At the optB86b-vdW level, monoclinic Cu4SnSiS6 in Cm shows a theoretical energy gap of 0.00 eV. Experimentally, Cu2Sn0.5Si0.5S3 (alloy, Cc) has a band gap of 1.4 eV. At the HSE06 hybrid DFT level, a neutral Hg vacancy (next to 1 S and 3 Se) in Hg4SSe3 in Pmm2 (32-atom cell) shows a theoretical width of the largest electronic gap close to EF of 0.276 eV and a theoretical occupied-unoccupied gap of 0.000 eV. At the EAM (force field) level, rhombohedral CoNi2Cu in R-3m shows a Hill-averaged shear modulus GH of 74.50 GPa, a polycrystalline Young's modulus (Hill) of 193.6 GPa, a single-crystal elastic constant C11 of 287.1 GPa, a single-crystal elastic constant C12 of 111.4 GPa, a single-crystal elastic constant C13 of 86.44 GPa and a single-crystal elastic constant C33 of 302.1 GPa. At the HSE06 hybrid DFT level, a neutral B interstitial defect (B_i) in tetragonal Zr2PdAu3 in P4mm (24-atom cell, from the pure elements) (remark: doubtful: it includes the strain energy of another functional's geometry) shows an E_f of 0.76 eV. According to vdW-DF2, a freestanding sheet of trigonal NiRe2O8 in P-3m1 (2 layers) has a net spin moment of 0.18 Bohr magnetons per atom. According to rev-vdW-DF2, tetragonal HfIr2In in I4/mmm (remark: doubtful: it includes the strain energy of another functional's geometry) has an E_f of -0.67 eV atom⁻¹. At the SevenNet-l3i5 (machine-learned potential) level, cubic TiCoNiZn in F-43m shows a frequency of the lowest Γ-point optical mode (negative values denote imaginary frequencies) of 117.9 cm^-1. According to r2SCAN meta-GGA, S incorporated on the O sublattice (S_O) (site 1 of 3) in orthorhombic MgO in Ibam (1 in 24) (remark: doubtful) has a substitutional energy of 4.60 eV.